{"compound": "AlVPd2", "space_group": "P4/mmm", "method": "HSE06", "V/N [A^3/atom]": 14.0}
{"compound": "RbK2ReO4", "space_group": "I-4", "system": "(001) plane strained biaxially by -0.8%", "method": "SevenNet-0 (machine-learned potential)", "V/N [A^3/atom]": 20.8}
{"compound": "PbSnSeS", "space_group": "C2/m", "method": "LDA", "V/N [A^3/atom]": 25.0}
{"compound": "KSc2F7", "space_group": "Cmmm", "method": "mBEEF", "V/N [A^3/atom]": 14.4}
{"compound": "FeNi2HgN", "space_group": "P4/mmm", "method": "LDA", "V/N [A^3/atom]": 11.0}
{"compound": "HfW2N2", "space_group": "Immm", "method": "HSE06", "V/N [A^3/atom]": 11.8}
{"compound": "TiRhCu", "space_group": "C2/c", "system": "+3% biaxial strain in the (010) plane", "method": "r2SCAN", "V/N [A^3/atom]": 14.4}
{"compound": "BaSe3 (barium triselenide)", "space_group": "P-421m", "method": "optB86b-vdW", "V/N [A^3/atom]": 27.8, "expt.": "volume = 28.15 Å³/atom (diffraction)"}
{"compound": "Ca3InAsO3", "space_group": "P63/mmc", "method": "BLYP", "V/N [A^3/atom]": 24.1}
{"compound": "SnGeSi4", "space_group": "Imm2", "method": "GFN1-xTB (tight binding)", "V/N [A^3/atom]": 23.9}
{"compound": "CuAl4", "space_group": "I4/mmm", "method": "SCAN", "V/N [A^3/atom]": 14.8}
{"compound": "Pb4ZnS4Se", "space_group": "R3m", "method": "LDA", "V/N [A^3/atom]": 23.1}
{"compound": "Mg2AlSi", "space_group": "Amm2", "method": "LDA", "V/N [A^3/atom]": 19.3}
{"compound": "SrZrO3 (strontium zirconium oxide)", "space_group": "R3c", "method": "PBEsol", "V/N [A^3/atom]": 13.7, "expt.": "SrZrO3 (Pnma): volume = 13.79 Å³/atom (diffraction)"}
{"compound": "Ba2CdBi2", "space_group": "Cmc21", "method": "WC", "V/N [A^3/atom]": 38.7}
{"compound": "MgAgSb (magnesium silver antimonide)", "space_group": "F-43m", "method": "PBEsol", "V/N [A^3/atom]": 22.6, "expt.": "MgAgSb (I-4c2): volume = 22.27 Å³/atom (diffraction)"}